Computed values

Formula & Space group & Case & Theory & Remark & Result & measured \\
\hline
Ti2SSe3 & #156 & - & PBE+D3(BJ) & - & mean density of states in a window of roughly ±0.4 eV centred on EF 0.303 states/eV per atom & - \\
epsilon-Cu3Sn & Pmmn & - & GGA-PBEsol & - & formation energy per atom -0.03 eV atom⁻¹ & formation enthalpy = -32.8 kJ/mol (orthorhombic Cu3Ti type) \\
MgZnCd2O4 & #38 & - & GGA-PBE & - & theoretical band gap Eg 0.45 eV & - \\
Sb4S3Te3 & Cm & sheet, 2 layers & PBE+D3(BJ) & doubtful & IP 5.79 eV & - \\
SnPbSeTe & #129 & (100) surface plane, 4.4-Å-thick slab & GGA-PBEsol & - & IP 4.61 eV & - \\
HfTaPtSe6 & - & As atom occupying a Se lattice site (next to 1 Hf and 2 Ta) in a sheet, on 1 of 18 sublattice sites & r²SCAN & doubtful: it includes the strain energy of another functional's geometry & energy of substitution 0.95 eV & - \\
Sr3Zn4Sb4 & #12 & neutral vacancy on the Zn sublattice, 33-atom supercell & GGA-PBEsol & - & mean density of states in a window of roughly ±0.4 eV centred on EF 0.326 states/eV per atom & - \\
zinc-blende SiGe & #216 & - & revPBE & - & K0 75 GPa & - \\
Li & Fm-3m & (001) surface, 6.5 Å film & DFT-LDA & - & mean density of states in a window of roughly ±0.2 eV centred on EF 0.572 states/eV per atom & - \\
Pt9AuHg2P2 & Cm & close pair & GGA-PBEsol & - & mean density of states in a window of roughly ±0.4 eV centred on EF 0.356 states/eV per atom; binding energy Eb of the defect pair (negative for attraction) 0.426 eV & - \\
TaNbP2 & #187 & Hf atom occupying a Ta lattice site, on 1 of 9 sublattice sites & DFT-LDA & - & mean density of states in a window of roughly ±0.4 eV centred on EF 0.310 states/eV per atom & - \\
SnGeS3Se & P1 & Br substituting for S (site 1 of 3), 1 in 18 & r²SCAN+D3(BJ) & - & cell spin magnetic moment 1 μB; highest spin magnetic moment among all atomic sites 0.158 μB & - \\
InGaS3 & #155 & - & PBE0@PBE & - & theoretical maximum gap around the Fermi energy 1.827 eV & InGaS3 (P61): band gap = 2.73 eV (imaging spectroscopic ellipsometry) \\
Co6MoSi6 & #191 & (10-11) surface plane, 11.0-Å-thick slab & r²SCAN & - & vacuum work function 5.03 eV & - \\
CoNi3Si8 & Cmmm & As substituting for Si (next to 2 Co, 2 Ni and 6 Si), 6.25% As & r²SCAN & - & mean density of states in a window of roughly ±0.4 eV centred on EF 0.216 states/eV per atom & - \\
Hf5Si3 & #193 & neutral vacancy on the Hf sublattice (15-fold site), Si-rich limit, 32-atom supercell & GGA-PBE & - & formation energy 2.39 eV & - \\